Simulation summary

PBEsol run on Zr-Co compound ZrCo7 (Fm-3m) finished: net magnetization = 1.1 μB per atom
PBEsol run on Er-Li-Au compound ErLi2Au3 (P4/mmm) (remark: not the ground state; doubtful: a reported test of magnetic order or of stability may not show what is said of it) finished: net magnetization = 0.4 μB per atom
HSE06 run on rubidium cobalt fluoride (Rb2CoF6) (Fm-3m), uniaxial strain ε = -1.2% along [001] finished: net magnetization = 0.1 μB per atom
PBEsol+SOC run on V-Pt compound VPt7 (Fm-3m) (remark: doubtful) finished: net magnetization = 0.1 μB per atom
HLE16 run on cesium indium vanadium chloride (CsInVCl6) (P312), up-up-down-down spin configuration finished: net magnetization = 0.0 μB per atom
vdW-DF2 run on TaTiVSnS8 (P2/m) finished: net magnetization = 0.1 μB per atom
rSCAN run on V-Pd compound VPd3 (Pm-3m), ε_biax = -0.5% in the (001) plane (remark: doubtful: the cells may be in different spin or electronic states, so their differences needn't come from the stated change) finished: net magnetization = 0.4 μB per atom
LDA run on L10 FeNi (P4/mmm) finished: net magnetization = 1.6 μB per atom; vs measured: Fe0.5Ni0.5 (alloy, Fm-3m): saturation moment per atom = 1.69 μB (experimental value quoted from Swartzendruber et al.)
mTASK run on CmCl3 (P63/m), shear strain of +3.6% between the [11-20] and [1-100] directions finished: net magnetization = 1.8 μB per atom
PBEsol+D3 run on ErSBr (Pmmn) finished: net magnetization = 1.0 μB per atom
LDA run on cesium lithium manganese chloride (Cs2LiMnCl6) (Fm-3m) finished: net magnetization = 0.4 μB per atom
PBEsol run on Mn2FePd6 (Fmmm), +3% shear strain between [100] and [010] (remark: not the ground state) finished: net magnetization = 1.4 μB per atom
LDA (VWN) run on MnFe3Pd (I4mm) finished: net magnetization = 2.1 μB per atom
HSE06 run on U-Ag-Cu compound UAgCu4 (F-43m) (remark: not the ground state) finished: net magnetization = 0.4 μB per atom
AM05 run on VMn2Ge (P4/mmm), -1.2% biaxial strain in the (100) plane finished: net magnetization = 0.2 μB per atom
r2SCAN+SOC run on L10 NiPt finished: net magnetization = 0.6 μB per atom; vs measured: NiPt (disordered, Fm-3m): saturation moment per atom = 0.25 μB (disordered, vibrating sample magnetometer)
HSE06 run on FeCo3Pt (P21/m) finished: net magnetization = 1.9 μB per atom
PBEsol run on Cr-Cu compound CrCu5 (C2/m) finished: net magnetization = 0.0 μB per atom
PBEsol run on iron cobalt platinum boride (Fe4CoPt3B4) (Amm2) finished: net magnetization = 0.8 μB per atom
LDA run on MnSiAl2 (I4/mmm) finished: net magnetization = 0.4 μB per atom
PBEsol run on CoCu5 (C2/m) finished: net magnetization = 0.2 μB per atom
LDA run on B2 plutonium monosulfide finished: net magnetization = 2.8 μB per atom
PBEsol+U run on layered LiCrO2 (R-3m), +1.6% uniaxial strain along [0001] (remark: not the ground state) finished: net magnetization = 0.8 μB per atom
PBEsol run on GdCuSTe (R-3m), -0.5% uniaxial strain along [0001] finished: net magnetization = 1.8 μB per atom